DFT results

[EAM (force field)] L12 TiNi3 [Pm-3m]: aggregate compressional wave velocity VP = 5.386 km/s, polycrystalline shear wave velocity = 2.807 km/s, θD^el = 406.2 K
[GGA-PBEsol] Mg₂Ge₂P₃Bi [C2, no. 5] (remark: doubtful): static k value = 16.5
[HSE] magnesium sesquicarbide [C2/m, no. 12], under uniaxial strain of +3.6% in the [001] direction, other dimensions fixed (remark: without LO-TO splitting): maximum zone-center phonon frequency (no LO-TO splitting) = 1712 cm^-1
[r2SCAN-L] VMoSSe₃ [P3m1, no. 156]: net magnetization = 0.16 μB per atom
[r²SCAN] B₄P₃Sb [Amm2, no. 38], uniaxial strain ε = +0.75% along [100]: calculated lowest direct bandgap = 0.769 eV
[GGA-PBEsol] Pt5AgP [P4/mmm]: intrinsic resistivity at 300 K = 17.0 micro-ohm cm
[MACE-MPA-0 (machine-learned potential)] ordered Ge₀.₃Si₀.₇ [R3m, no. 160]: volume = 21.2 Å³ per atom
[PET-OMAD-S (machine-learned potential)] ordered In₀.₂Al₀.₈Sb₀.₆As₀.₄ [I4̄m2, no. 119]: E_f = -0.18 eV atom⁻¹
[r2SCAN+D3(BJ)] yttrium(III) selenide [Fddd, no. 70]: E_f = -2.22 eV atom⁻¹
[LDA] YInN₂ [I4̄2d, no. 122], keeping the YGaN₂ lattice: calculated band-gap energy = 2.01 eV
[LDA] Hf₃Te₂SeH₃I₃ [Cm, no. 8]: E_f = -1.05 eV atom⁻¹
[r2SCAN+D3(BJ)] InSiS₃ [P3̄1m, no. 162], (0001) in-plane biaxial strain of -1%: volume = 21.4 Å³ per atom
[SevenNet-0 (machine-learned potential)] Lu2AsTe [R3m]: C44 = 31.15 GPa, Hill-averaged Poisson ratio = 0.304, aggregate compressional wave velocity VP = 3.521 km/s, polycrystalline shear wave velocity = 1.870 km/s, θD^el = 210.9 K
[SevenNet-0 (machine-learned potential)] V4MoW3 [Fmmm]: E_f = -0.14 eV atom⁻¹
[LDA] HfZr₂GeO₈ [Cmm2, no. 35] (remark: doubtful: it includes the strain energy of another functional's geometry): E_f = -3.35 eV atom⁻¹
[M06-SX] NaSr₂LaSe₄ [P2/m, no. 10], (001) in-plane biaxial strain of -0.5%: calculated band-gap energy = 2.47 eV
[HSE] FeCo₂Pb [Fm3̄m, no. 225], keeping the FeCo₂Ge lattice: lowest ω_opt(Γ) (< 0 if imaginary) = 222.8 cm^-1
[PET-MAD-S 1.6 (machine-learned potential)] Ag₅Cu [P3̄m1, no. 164]: volume = 16.5 Å³ per atom
[SevenNet-0 (machine-learned potential)] TaRu₄Al₃ [Pmmm, no. 47]: compression modulus = 208 GPa
[HSE] Sc₂TaC₂ [C2/c, no. 15]: near-Fermi-level density of states (DOS, window half-width ≈ 0.2 eV) = 0.263 states/eV per atom
[PET-OMAD-S (machine-learned potential)] HfCuGa₂ [P4/mmm, no. 123]: G_Hill = 61.36 GPa, Young's modulus (Voigt–Reuss–Hill average) = 156.9 GPa, C11 = 177.5 GPa, C12 = 89.07 GPa, C13 = 82.30 GPa, C33 = 201.3 GPa
[GGA-PBEsol] CGe₄Si [P3m1, no. 156]: near-Fermi-level density of states (DOS, window half-width ≈ 0.2 eV) = 0.098 states/eV per atom
[r²SCAN] fcc rhodium: calculated band-gap energy = 0.00 eV [lab value: band gap = 0 eV (a metal, no gap)]
[LDA] RbZnP [P6₃/mmc, no. 194]: lowest ω_opt(Γ) (< 0 if imaginary) = 58.37 cm^-1